First-principles data

* trigonal Ga$_4$Al$_2$P$_5$As in #156, silicon replacing aluminum (next to 3 As and 1 P), substituted fraction x = 1/6: DFT (PBEsol) theoretical width of the largest electronic gap close to E$_F$ 1.163 eV, theoretical energy separation between the highest filled and lowest empty states 0.000 eV
* orthorhombic Ag$_2$PbGeS$_4$ in #40: DSH theoretical width of the largest electronic gap close to E$_F$ 2.605 eV, theoretical energy separation between the highest filled and lowest empty states 2.605 eV [expt.: band gap = 1.68 eV (orthorhombic)]
* Ga2SSeTe in Cm, O substituting for Se, 1 in 6: r2SCAN meta-GGA theoretical width of the largest electronic gap close to E$_F$ 1.108 eV, theoretical energy separation between the highest filled and lowest empty states 1.108 eV
* monoclinic Mg$_2$Zn$_5$O$_7$ in #8, neutral vacancy on the oxygen sublattice (site 5 of 7), simulation box of 28 atoms: HISS theoretical width of the largest electronic gap close to E$_F$ 3.199 eV, theoretical energy separation between the highest filled and lowest empty states 3.199 eV
* GeSi5 in Pm: OFR2 theoretical width of the largest electronic gap close to E$_F$ 0.496 eV, theoretical energy separation between the highest filled and lowest empty states 0.496 eV
* orthorhombic GeSi$_{13}$ in #44, neutral vacancy on the silicon sublattice (site 6 of 7), simulation box of 70 atoms: M06-2X theoretical width of the largest electronic gap close to E$_F$ 1.781 eV, theoretical energy separation between the highest filled and lowest empty states 1.781 eV
* Mg6CdZnS8 in P4/mmm, neutral Mg vacancy (site 2 of 3), 32-atom cell: HSE06 hybrid DFT (remark: doubtful: the moment doesn't fit the electron count, so bands are partly filled on this k-mesh) theoretical width of the largest electronic gap close to E$_F$ 0.970 eV, theoretical energy separation between the highest filled and lowest empty states 0.000 eV, total spin magnetic moment of the cell 1.5 Bohr magnetons, largest on-site spin moment 0.175 Bohr magnetons
* triclinic InAl$_5$P$_4$Sb$_2$ in #1, silicon replacing phosphorus (site 2 of 4), substituted fraction x = 1/12: HSE06 hybrid DFT theoretical width of the largest electronic gap close to E$_F$ 0.860 eV, theoretical energy separation between the highest filled and lowest empty states 0.000 eV
* SiN2 in Pa-3, B substituting for Si, 1 in 16: r²SCAN+D4 theoretical width of the largest electronic gap close to E$_F$ 5.450 eV, theoretical energy separation between the highest filled and lowest empty states 0.000 eV
* monoclinic KBPO$_4$F in #9, aluminum replacing boron, substituted fraction x = 1/6: DD-r²SCANH theoretical width of the largest electronic gap close to E$_F$ 10.72 eV, theoretical energy separation between the highest filled and lowest empty states 10.72 eV
* 1T-platinum(IV) sulfide: r²SCAN0 theoretical width of the largest electronic gap close to E$_F$ 1.872 eV, theoretical energy separation between the highest filled and lowest empty states 1.872 eV [expt.: band gap = 0.95 eV]
* LiLa2SbO6 in P21/c: M06-HF theoretical width of the largest electronic gap close to E$_F$ 13.27 eV, theoretical energy separation between the highest filled and lowest empty states 13.27 eV
* ilmenite-type cadmium metastannate, strontium replacing cadmium, substituted fraction x = 1/8: r²SCAN+rVV10 theoretical width of the largest electronic gap close to E$_F$ 1.960 eV, theoretical energy separation between the highest filled and lowest empty states 1.960 eV [expt.: undoped CdSnO3 (ilmenite, R-3): band gap = 3.07 eV]
* tetragonal SrHfO3 in I4/mcm, Sc substituting for Sr, 1 in 6: HISS (remark: doubtful: the cell's symmetry or starting geometry may have kept it from a lower structure) theoretical width of the largest electronic gap close to E$_F$ 4.115 eV, theoretical energy separation between the highest filled and lowest empty states 2.385 eV [expt.: undoped SrHfO3 (cubic perovskite, Pm-3m): band gap = 6.1 eV]
* rhombohedral boron nitride, carbon replacing nitrogen, substituted fraction x = 1/32: r²SCAN+rVV10 theoretical width of the largest electronic gap close to E$_F$ 2.968 eV, theoretical energy separation between the highest filled and lowest empty states 1.162 eV [expt.: undoped BN (3-layer polytype, R3m): optical gap = 5.95 eV (8 K, micro-photoluminescence)]
* triclinic Cs$_2$BaCd$_2$Te$_4$ in #2: TPSS theoretical width of the largest electronic gap close to E$_F$ 1.661 eV, theoretical energy separation between the highest filled and lowest empty states 1.661 eV
* Sc2S3 in Fddd: DFT-LDA theoretical width of the largest electronic gap close to E$_F$ 0.864 eV, theoretical energy separation between the highest filled and lowest empty states 0.864 eV [expt.: band gap = 2.8 eV]
* monoclinic Li$_4$Ca$_3$Si$_2$N$_6$ in #12, neutral silicon-on-lithium antisite defect, simulation box of 30 atoms: HSE06 hybrid DFT theoretical width of the largest electronic gap close to E$_F$ 2.017 eV, theoretical energy separation between the highest filled and lowest empty states 0.000 eV
* tetragonal Be$_2$SeTe in #115, antimony replacing selenium, substituted fraction x = 1/16: HSE06 hybrid DFT theoretical width of the largest electronic gap close to E$_F$ 1.672 eV, theoretical energy separation between the highest filled and lowest empty states 0.513 eV, total spin magnetic moment of the cell 1 Bohr magnetons, largest on-site spin moment 0.209 Bohr magnetons
* orthorhombic AgCNS in #58, tin replacing silver, substituted fraction x = 1/8: DD-r²SCANH (remark: doubtful) theoretical width of the largest electronic gap close to E$_F$ 1.984 eV [expt.: AgCNS (C2/c): band gap = 3.4 eV (powder, nanostructure, diffuse reflectance)]
* GeGa4Se7 in Pc: HSE06 hybrid DFT theoretical width of the largest electronic gap close to E$_F$ 2.501 eV, theoretical energy separation between the highest filled and lowest empty states 2.501 eV
* Cd2SnO4 in Pbam, Al substituting for Sn, 1 in 4: LC-ωPBE (remark: doubtful: a hybrid seldom loses a moment, so this one has probably kept a false state from its start) theoretical width of the largest electronic gap close to E$_F$ 3.935 eV, theoretical energy separation between the highest filled and lowest empty states 0.000 eV, total spin magnetic moment of the cell 0.000 Bohr magnetons, largest on-site spin moment 0.057 Bohr magnetons
* monoclinic SnGe$_4$O$_9$ in #5, neutral tin-on-germanium antisite defect (site 1 of 3), simulation box of 28 atoms: DFT (PBEsol) theoretical width of the largest electronic gap close to E$_F$ 3.111 eV, theoretical energy separation between the highest filled and lowest empty states 3.111 eV
* tetragonal Cs$_2$PoCl$_2$Br$_4$ in #139, antimony replacing polonium, substituted fraction x = 1/4: r²SCANh theoretical width of the largest electronic gap close to E$_F$ 1.703 eV, theoretical energy separation between the highest filled and lowest empty states 0.903 eV, total spin magnetic moment of the cell 1 Bohr magnetons, largest on-site spin moment 0.234 Bohr magnetons
* monoclinic Sc$_3$GaAl$_4$N$_8$ in #8, titanium replacing scandium (site 1 of 3), substituted fraction x = 1/6: HSE06 hybrid DFT theoretical width of the largest electronic gap close to E$_F$ 2.697 eV, theoretical energy separation between the highest filled and lowest empty states 1.630 eV, total spin magnetic moment of the cell 1 Bohr magnetons, largest on-site spin moment 0.709 Bohr magnetons
* wurtz-stannite Ag$_2$CdSiS$_4$, tin replacing silicon, substituted fraction x = 1/4: OFR2 theoretical width of the largest electronic gap close to E$_F$ 0.977 eV, theoretical energy separation between the highest filled and lowest empty states 0.977 eV [expt.: undoped Ag2CdSiS4 (Pmn21): band gap = 2.56 eV (powder, diffuse reflectance)]
* MgZn3Sn2O8 in Imm2, neutral Zn vacancy (6-fold site), 28-atom cell: HSE06 hybrid DFT theoretical width of the largest electronic gap close to E$_F$ 1.487 eV, theoretical energy separation between the highest filled and lowest empty states 0.000 eV, largest on-site spin moment 0.368 Bohr magnetons
* Mg2Pb2Se3Te in P1, neutral Mg vacancy (next to 4 Se and 2 Te), 32-atom cell: BLYP+D3 theoretical width of the largest electronic gap close to E$_F$ 1.377 eV, theoretical energy separation between the highest filled and lowest empty states 0.000 eV
* orthorhombic Al$_2$PAs in #21, antimony replacing arsenic (site 2 of 2), substituted fraction x = 1/18: HSE06 hybrid DFT theoretical width of the largest electronic gap close to E$_F$ 2.058 eV, theoretical energy separation between the highest filled and lowest empty states 2.058 eV
* orthorhombic indium monosulfide: DD-r²SCANH theoretical width of the largest electronic gap close to E$_F$ 1.761 eV, theoretical energy separation between the highest filled and lowest empty states 1.761 eV [expt.: band gap = 2.07 eV (orthorhombic, 4.2 K)]
* beta-molybdenum disilicide in #180: HSE06 hybrid DFT theoretical width of the largest electronic gap close to E$_F$ 0.565 eV, theoretical energy separation between the highest filled and lowest empty states 0.565 eV
* monoclinic Mg$_6$Nb$_4$O$_{15}$F in #8: DSH (remark: doubtful) theoretical width of the largest electronic gap close to E$_F$ 3.712 eV